{"compound": "cubic BN", "system": "at p = 1.5 GPa", "observed": "BN (zincblende, F-43m) at ambient pressure: band gap 6.22 eV", "method": "MS2", "calculated band gap [eV]": 4.97}
{"compound": "V6PN2", "space_group": "P312", "method": "DFT (PBE)", "cell volume per atom [Å^3/atom]": 11.9}
{"compound": "AlLaH₆", "space_group": "R-3m, rhombohedral", "system": "(0001) plane strained biaxially by +1%", "method": "GW (G₀W₀@PBE)", "calculated smallest direct gap [eV]": 4.630}
{"compound": "InGe", "space_group": "I-4m2, tetragonal", "method": "DFT (PBE)", "mean density of states in a window of roughly ±0.2 eV centred on EF [states/eV per atom]": 0.485, "average band velocity magnitude at EF [10⁵ m/s]": 10.41}
{"compound": "WVS2Se2", "space_group": "P3m1", "system": "-2% biaxial strain in the (0001) plane", "method": "PBE+D3(BJ)", "lattice strain Δd/d0 of the (0001) planes [%]": 0.773}
{"compound": "Ti₂LaNaO₆", "space_group": "P4/mmm, tetragonal", "method": "DFT (r2SCAN)", "remark": "doubtful", "conduction-band effective mass [m_0]": 0.62}
{"compound": "RbO3Cl", "space_group": "R3m", "system": "-0.8% uniaxial strain along [1-100]", "observed": "unstrained RbO3Cl (R3m): refractive index 1.484 (at 589 nm, along c)", "method": "DFT (PBE)", "lowest Γ-point phonon frequency excluding acoustic modes (imaginary reported as negative) [1/cm]": 73.19, "orientationally averaged electronic relative permittivity εr,∞": 2.293, "orientationally averaged refractive index in the long-wavelength limit": 1.514}
{"compound": "Bi₃Na", "space_group": "Pm-3m, cubic", "method": "DFT (PBE)", "mean density of states in a window of roughly ±0.2 eV centred on EF [states/eV per atom]": 0.597}
{"compound": "CdMnPI", "space_group": "Cm", "method": "DFT (PBEsol)", "lattice parameter along the a axis [Å]": 6.626, "cell length b [Å]": 3.945, "cell length c [Å]": 7.955, "crystallographic density Dx [g/cm3]": 5.696, "mean nearest-neighbour (NN) spacing [Å]": 2.494, "conventional unit cell angle β [degrees]": 114.2}
{"compound": "Cu2CdSiSe4", "space_group": "I-4", "method": "PET-MAD-S 1.6 (machine-learned potential)", "elastic tensor component C44 [GPa]": 32.13}
{"compound": "rock-salt CaTe", "space_group": "Fm-3m, cubic", "observed": "bulk modulus 42 GPa (rock-salt)", "method": "DFT (LDA)", "bulk modulus K [GPa]": 44}
{"compound": "Nb3VC3Si", "space_group": "P3m1", "system": "-1% uniaxial strain along [1-100]", "method": "DFT (r2SCAN)", "lattice parameter along the a axis [Å]": 3.113, "cell length c [Å]": 22.63, "crystallographic density Dx [g/cm3]": 6.845, "mean nearest-neighbour (NN) spacing [Å]": 2.215, "d_min(C–first shell) [Å]": 2.040, "largest C–ligand distance in the first coordination shell [Å]": 2.250}
{"compound": "CaBaF₂Cl₂", "space_group": "P4mm, tetragonal", "method": "GW (G₀W₀@LDA)", "calculated smallest direct gap [eV]": 7.876}
{"compound": "Cd₃Mg₃SeTe₅", "space_group": "P3m1, trigonal", "system": "strained +1.5% in shear between [11-20] and [1-100]", "method": "PBEsol+D3(BJ)", "calculated band gap [eV]": 1.00}
{"compound": "rhombohedral Sb", "observed": "highest zone-centre phonon 155.8 cm⁻¹ (single crystal, 7 K, femtosecond pump-probe reflectivity)", "method": "SevenNet-0 (machine-learned potential)", "remark": "without LO-TO splitting", "maximum zone-center phonon frequency (no LO-TO splitting) [1/cm]": 136}
{"compound": "Mn₃Si", "space_group": "Pm-3m, cubic", "system": "lattice parameters set to Ni₃Si values", "method": "LAK", "net magnetization [μ_B/atom]": 1.75}